DFT results

Calculations on orthorhombic TiVO₄ in Pmc2₁ with MACE-MPA-0 (machine-learned potential) yield a volume of 16.8 A^3/atom.
As measured, SrTe (Fm-3m) has an electron affinity of 2.4 eV (temperature dependence of conductivity and thermionic emission). Calculations on a (110) slab of NaCl-type SrTe (11.7 Å thick film) with GGA-PBEsol yield an E_vac − E_CBM of 2.73 eV.
With r²SCAN, we obtain for rhombohedral SnGe₆Si₃ in R3m a unit-cell parameter a of 4.021 Å and a unit-cell parameter c of 49.43 Å.
Calculations on a sheet of InSe in R3m (3 layers) with HSE06@PBE yield a valence band maximum below the vacuum level of 5.81 eV.
With r²SCAN, we obtain for neutral Vac_Si (next to 1 Mo, 5 Si and 4 W) in monoclinic W₃Mo₂Si₁₀ in C2/m (supercell size: 30 atoms, reference: pure elements) an E_f of 2.89 eV.
With r²SCAN, we obtain for Sn_P (site 2 of 2) in monoclinic Al₅GaNP₂As₃ in Cm (substitution level 1/6) a unit-cell parameter a of 14.23 Å, a b lattice parameter of 3.892 Å, a unit-cell parameter c of 9.161 Å, an average distance from the dopant site to its 4 nearest neighbors of 2.567 Å and a volumetric strain based on volume per atom of 2.331 %.
Calculations on a (112̄0) slab of trigonal InGaAlAs₃ in P3m1 (10.3 Å thick film) with GGA-PBEsol yield a computed energy band gap of 0.76 eV.
With DFT-LDA, we obtain for a (100) slab of orthorhombic ZrTiN in Pmn2₁ (4.7 Å thick film) an average distance from each atom to its closest neighbor of 2.000 Å, a film thickness t from the outermost nuclear positions of 3.028 Å and a shortest interatomic distance of 1.909 Å.